crystal, space group, case, method, remark, result, lab value
cubic barium stannate, Pm-3m, initial structure: P4mm, DFT-LDA, doubtful: it includes the strain energy of another functional's geometry, energy relative to the Pm-3m structure 0.22 meV/atom, -
MgZnO2, P3m1, -, DFT (PBE), -, energy of formation -2.05 eV/atom, -
Nb2LiAgO6, R3, -, HSE06@PBE, -, calculated smallest direct gap 4.378 eV, -
FeTaS4, P-6m2, -, PBE+D3(BJ), -, lattice constant a 3.233 Å; lattice constant c 11.44 Å; density 5.853 g/cm³; mean distance to the nearest neighbour 2.366 Å, -
MoLiCs2F6, Fm-3m, -, DFT (PBEsol), -, largest spin moment on one atom 2.500 μB, -
Nb3Ti, P2/m, -, MACE-MPA-0 (machine-learned potential), -, shear modulus (Hill average) 16.46 GPa; Young's modulus (Hill average) 47.49 GPa; Poisson's ratio (Hill average) 0.442; longitudinal speed of sound in a polycrystal 4.584 km/s; transverse speed of sound in a polycrystal 1.477 km/s; elastic Debye temperature 191.1 K, "Ti0.25Nb0.75 (alloy, Im-3m): Young's modulus = 104 GPa (298 K, dynamic impact), Debye temperature = 265 K (calorimetric, low-temperature specific heat)"
VMnNiSi, F-43m, at 16 GPa, DFT (PBE), -, density 7.343 g/cm³; mean distance to the nearest neighbour 2.419 Å; mean distance from the Mn site to its 10 nearest neighbours 2.493 Å, -
ordered Cd0.8Zn0.2Te, Imm2, "biaxial ε∥ = -2%, (001) plane", r2SCAN meta-GGA, -, "energy relative to the unstrained cell 4.154 meV/atom; mean in-plane stress, positive in tension -0.944 GPa", -
calcite calcium carbonate, R-3c, -, r2SCAN+D3(BJ)-ATM, -, lowest optical phonon at the zone centre (negative if imaginary) 92.78 cm⁻¹; mean electronic relative permittivity 2.634; long-wavelength refractive index (mean over directions) 1.623; birefringence (extraordinary less ordinary index) -0.172, "electronic permittivity = 2.182 (calcite, along c, extrapolated from visible refractive index, refractive index dispersion), refractive index = 1.59 (293 K), size of the birefringence = 0.172 (calcite, optically negative)"
SnPtS4, P3m1, +0.8% biaxial strain in the (0001) plane, WC, doubtful, hole mass (harmonic mean over directions) 1.179 m_e, -
cadmium metastannate (CdSnO3), C2/m, -, DFT (PBEsol), -, volume 14.0 Å³/atom, -
delta-tungsten mononitride, P-6m2, -, DFT (PBEsol), -, elastic constant C33 747.9 GPa; elastic constant C44 128.7 GPa, -
NiPtFe6, P4/mmm, "ε_[100] = -1%, uniaxial", EAM (force field), -, volume 11.5 Å³/atom, -
ordered In0.5Ga0.5P0.5As0.5, I2_12_12_1, -, PBE+D3(BJ), -, calculated smallest direct gap 0.558 eV, -
magnesium aluminate (MgAl2O4), R3m, "biaxial ε∥ = -1%, (0001) plane", PET-MAD-S 1.6 (machine-learned potential), -, volume 9.2 Å³/atom, unstrained MgAl2O4 (Fd-3m): volume = 9.42 Å³/atom (diffraction)
ordered Na0.5Li0.5S, P3m1, "biaxial ε∥ = +0.75%, (0001) plane", DFT (PBEsol), -, strain normal to the (0001) plane -0.257 %, -